First-principles data

Experiment gives unstrained BiNbO4 (P-1) a volume of 13.55 Å³/atom (diffraction). SevenNet-l3i5 (machine-learned potential) gives BiNbO4 (C2/c) ((010) in-plane biaxial strain of +1.5%) an atomic volume of 14.0 Å³/atom.